Simulation summary

crystal	space group	case	method	remark	ionisation energy [eV]	measured
SrBiO2I	Cmcm	(100) surface, 5.9 Å film	PBEsol	-	6.36	-
wurtzite gallium phosphide	P6_3mc	(11-20) surface plane, 7.8 Å thick film	MS2	-	5.80	GaP (F-43m): ionisation energy = 6.01 eV
AlN (aluminum nitride)	-	(110)-oriented film, ca. 11 Å thick, outermost aluminum exchanged for boron	PBEsol	-	6.50	-
TiWO5	Pmn2_1	(100) surface plane, 7.6 Å thick film	HSEsol	-	8.09	-
GeSi2C2Sn	P3m1	(11-20) surface plane, 3.5 Å thick film	PBE+D3	-	4.51	-
chalcopyrite silver indium selenide	I-42d	(110) surface plane, 10.9 Å thick film	PBEsol	-	5.58	-
WSe2 (tungsten diselenide)	-	two-dimensional structure	PBE	-	5.10	-
Cd2HgSTe2	Imm2	(010) surface plane, 6.7 Å thick film	LDA	-	5.27	-
In2AlPAs2	Imm2	(010) surface, 6.2 Å film	SCAN	-	5.22	-
Ge2BiSbTe5	Cm	(010) surface plane, 9.2 Å thick film	PBE	-	4.61	-
GeSiN2O	Cc	(010) surface, 11.2 Å film	PBE+D3(BJ)	-	6.66	-
Ca4P2O	I4/mmm	(100) surface plane, 8.9 Å thick film	HSE06	-	3.24	-
HgTe (mercury telluride)	-	(110)-oriented film, ca. 7 Å thick	PBEsol	-	5.00	-
SrF2 (strontium fluoride)	-	(110)-oriented film, ca. 8 Å thick, outermost strontium exchanged for lead	PBEsol	-	6.17	-
ordered InP0.5Sb0.5	R3m	(11-20) surface plane, 8.8 Å thick film	PBEsol	-	4.86	-
marcasite-type OsP2	Pnnm	(010) surface, 14.7 Å film	LDA	-	5.61	-
ScBiSb2Se2Te4	-	sheet	HSE06	doubtful	5.73	-
beta-gallium(II) sulfide	-	two-dimensional structure, 2-layer	optB88-vdW	-	6.06	GaS (P63/mmc): ionisation energy = 6.5 eV (ultraviolet photoemission in ultrahigh vacuum)
CsRbI2	R-3m	(11-20) surface, 10.8 Å film	revPBE	-	4.75	-
ordered Sn0.5Ge0.5S	Cm	(010) surface plane, 5.8 Å thick film	r2SCAN	-	4.24	-
Al2NP	P3m1	(11-20) surface plane, 6.9 Å thick film	LAK	-	5.58	-
rutile (titanium dioxide)	-	(001) surface plane, 14.6 Å thick film	LDA	-	6.31	ionisation energy = 7.36 eV (single crystal, (001) face, photoelectron spectroscopy)
ordered WSe0.5Te1.5	C2/m	two-dimensional structure, 1 layer thick	LDA	doubtful	5.30	-
InGaPAs	R3m	(11-20) surface plane, 8.3 Å thick film	HSE06@PBE	-	5.48	-